| Compound | Symmetry | Functional | Remark | Average volume per atom [Å3/atom] | measured |
|---|---|---|---|---|---|
| cubic Te | #221 | RPBE | - | 33.6 | Te (P3121): volume 34.00 Å³/atom (diffraction) |
| In2Si2O7 | C2/m | PET-OMat-S (machine-learned potential) | - | 12.4 | volume 11.89 Å³/atom (300 K, diffraction) |
| monoclinic HfTi5N6 | #12 | PBE | - | 10.0 | - |
| monoclinic FeMoSi2 | #4 | PBEsol | - | 12.6 | - |
| rhombohedral V3Sb2 | #166 | LDA | - | 17.0 | - |
| cubic InSb | #205 | r2SCAN | - | 32.1 | InSb (F-43m): volume 34.12 Å³/atom (diffraction) |
| L10 FePt | P4/mmm | PBEsol | - | 13.4 | volume 13.80 Å³/atom (diffraction) |
| monoclinic LaMn2Ir2As12 | #12 | PBE | - | 18.3 | - |
| tetragonal Na2Au2TeSe | #99 | PBE | - | 24.1 | - |
| Na2Ag4S3 | C2/m | PET-OMAD-S (machine-learned potential) | - | 19.6 | - |
| L12 FePd3 | #221 | PBE | - | 14.7 | - |
| monoclinic In4GaAlAs2P4 | #8 | PET-OMAD-S (machine-learned potential) | - | 24.5 | - |
| trigonal In2AlNP2 | #156 | MACE-MPA-0 (machine-learned potential) | - | 20.8 | - |
| orthorhombic Ba2SrCaTi4O12 | #44 | rigid-ion Morse (force field) | doubtful | 12.3 | - |
| monoclinic MgSiO3 | #12 | PBEsol | - | 10.0 | MgSiO3 (Pbca): volume 10.42 Å³/atom (diffraction) |
| cubic Al12AgAu3 | #229 | EAM (force field) | - | 16.8 | - |
| tetragonal LiCd | #123 | rSCAN | - | 18.0 | - |
| monoclinic Ni3PtGeSi3 | #6 | PBE | - | 13.4 | - |
| AlGa2PAs2 | P1 | GFN1-xTB (tight binding) | - | 22.8 | - |
| monoclinic In4N3As | #8 | PET-OMAD-S (machine-learned potential) | - | 18.3 | - |
| trigonal ZrNb3C2N2 | #156 | PET-OMat-S (machine-learned potential) | - | 11.4 | - |
| tetragonal ordered Nb0.5Ta0.5Co3 | #123 | PET-OMat-S (machine-learned potential) | - | 12.1 | - |
| body-centered tetragonal In | - | optB88-vdW | - | 28.2 | volume 25.49 Å³/atom (diffraction) |
| InGa2Sb3 | I-4m2 | LDA | - | 29.7 | - |
| Al4SbPAs2 | Pm | PET-OMat-S (machine-learned potential) | - | 24.3 | - |
| orthorhombic TiF2Br2 | #65 | r2SCAN+D3(BJ)-ATM | - | 24.3 | - |
| tetragonal Mn3Fe3GaP | #115 | SevenNet-l3i5 (machine-learned potential) | - | 11.7 | - |
| MgPb4SnS6 | P2/m | SevenNet-l3i5 (machine-learned potential) | - | 25.2 | - |
| monoclinic ordered Ge0.5Si0.5O2 | #5 | SevenNet-l3i5 (machine-learned potential) | - | 17.2 | - |
| tetrataenite (NiFe) | - | PBEsol | - | 10.8 | volume 11.49 Å³/atom (diffraction) |
| orthorhombic TiO2 | #62 | r2SCAN | - | 16.6 | TiO2 (P42/mnm): volume 10.40 Å³/atom (diffraction) |
| monoclinic ordered W0.5Mo0.5Te2 | #8 | PBE+D3(BJ) | - | 24.2 | - |